Task: estimate the PET-OMAD-S (machine-learned potential) result for the (010) surface of TiWAsP [Imm2] (9.9 Å film).
Answer: surface energy 2.29 J/m²

Q: What does HSE06@PBE give for rhombohedral NbLiO₃ [R3c]?
A: The calculated band gap is 5.45 eV.
As measured, it has a band gap of 4.19 eV (ultraviolet reflectivity).

Task: estimate the MACE-MPA-0 (machine-learned potential) result for trigonal InSc₄Gd₃O₁₂ [P3m1].
Answer: highest zone-centre vibration of the computed cell 587.9 cm⁻¹

Task: estimate the PBE result for the (110) surface plane of B1 PbSe (10.8 Å thin film).
Answer: calculated band gap 0.00 eV
Measurements on bulk PbSe (Fm-3m) find a band gap of 0.27 eV (powder, diffuse reflectance).

Task: estimate the PBE result for monoclinic ZrHfGe₂O₈ [P2] (remark: doubtful: it includes the strain energy of another functional's geometry).
Answer: formation energy -2.43 eV per atom

Q: What does LAK give for the (010) surface plane of marcasite-type FeP₂ (14.0 Å thin film) (remark: doubtful)?
A: The electron affinity is 5.09 eV.

Q: What does PBE give for Ti2SiGeN4O2 [P1]?
A: The energy of mixing from TiGeN2O and TiSiN2O in the Cc structure is 2.652 meV/atom.

Q: What does PBE give for the (110) surface of AlN [F-43m] (15.6 Å film)?
A: The mean distance to the nearest neighbour is 1.876 Å, the distance between the film's outermost nuclei is 13.99 Å and the shortest distance between two atoms is 1.794 Å.

Q: What does PBEsol give for neutral V_Fe (site 1 of 2) in rhombohedral TiFe₂PbO₆ [R3] (supercell of 40 atoms)?
A: The calculated gap between filled and empty levels is 0.129 eV.

Q: What does MACE-MPA-0 (machine-learned potential) give for orthorhombic LiGeNO [Pca2₁]?
A: The formation energy is -1.26 eV per atom.

Q: What does PBEsol give for chalcopyrite CuAlSe2 [I-42d]?
A: The lattice constant a is 5.562 Å, the lattice constant c is 11.04 Å, the density is 4.835 g/cm³, the mean distance to the nearest neighbour is 2.398 Å and the mean distance from Cu to its 4 nearest neighbours is 2.394 Å.
Experimentally, it has a = 5.617, c = 10.92 Å (chalcopyrite, 298 K) and a density of 4.7 g/cm³ (chalcopyrite).

Q: What does PBE give for L12 NiFe₃ (remark: doubtful: the cell and its end members may not have kept one structure)?
A: The energy of mixing from Fe and Ni in the Fm-3m structure is -67.88 meV/atom.